Calculations on PtNiSi [F4̄3m, #216] with PBE yield a formation energy of -0.19 eV atom⁻¹.
Calculations on InAlSe₃ [Cm, #8] with HSE06@PBE yield a theoretical Eg (direct) of 1.631 eV.
With PBE, we obtain for TaNbO₅ [Pmm2, #25] (uniaxial ε_[001] = +1%, ε⊥ = 0) a hole conductivity effective mass (directional harmonic mean) of 1.955 mₑ, an energy relative to the unstrained structure of 1.227 meV per atom and a σ_uniaxial (tensile > 0) of 3.439 GPa.
With LDA, we obtain for ordered Mg₀.₅Zn₀.₅O [R3̄m, #166] (uniaxial strain ε = +2.4% along [0001]) a hole conductivity effective mass (directional harmonic mean) of 1.065 mₑ.
Calculations on Zr₄Ta₄SiCN₄ [C222, #21] with r²SCAN yield a DOS within ~0.4 eV of EF of 0.387 states/eV per atom.
With GFN1-xTB (tight binding), we obtain for GeSi₆C₇ [R3m, #160] (at a pressure of 3 GPa) a mean atomic volume of 12.2 Å³ per atom.
With MACE-MPA-0 (machine-learned potential), we obtain for a sheet of InS (on the lattice of InSe) a lowest zone-centre optic mode frequency (negative when imaginary) of 44.91 1/cm.
With B3LYP, we obtain for HfZrTi2O8 [C222] (-1.5% biaxial strain in the (001) plane) a theoretical E_gap of 3.99 eV.
Calculations on WMo₂ [P3̄m1, #164] with PBEsol (remark: without LO-TO splitting) yield a highest phonon wavenumber at q = 0 (without LO–TO splitting) of 241 1/cm.
Calculations on LaAlO₃ [I4/mcm, #140] with LDA (VWN) yield a theoretical E_gap of 3.50 eV. In the lab, LaAlO3 (R-3c) shows a band gap of 5.6 eV (single crystal, optical measurement).
Calculations on ordered W₀.₅Mo₀.₅Se₂ [P6̄m2, #187] ((0001) in-plane biaxial strain of +0.8%) with PET-OMat-S+D3(BJ) (machine-learned potential) yield an energy relative to the unstrained structure of 1.707 meV per atom and a mean biaxial stress (tension positive) of 1.699 GPa.
With r²SCAN, we obtain for RuPt₅GeSi₅ [Pm, #6] (remark: doubtful: it includes the strain energy of another functional's geometry) a formation energy of -0.55 eV atom⁻¹.
Calculations on Fe4Pt3Pd [Cmmm] (+1% biaxial strain in the (010) plane) with PET-OMat-S (machine-learned potential) yield an energy relative to the unstrained structure of 3.279 meV per atom and a mean biaxial stress (tension positive) of 3.701 GPa.
Calculations on an isolated sheet of CuCl₂ (uniaxially strained in-plane by +1.5%, normal to a shortest lattice vector) with WC yield a largest single-site spin moment (m_max) of 0.057 Bohr magnetons.
With SevenNet-0 (machine-learned potential), we obtain for ScAg2 [P6/mmm] (at 3 GPa) (remark: without LO-TO splitting) a highest phonon wavenumber at q = 0 (without LO–TO splitting) of 177 1/cm.
With PBE+D3(BJ), we obtain for HfTa₂S₅Se [P3m1, #156] a calculated density of 7.225 g/cm3, a mean nearest-neighbour (NN) spacing of 2.506 angstrom, a lattice constant a of 3.441 angstrom and a ⟨d⟩ from the Ta site to its 6 NNs of 2.514 angstrom.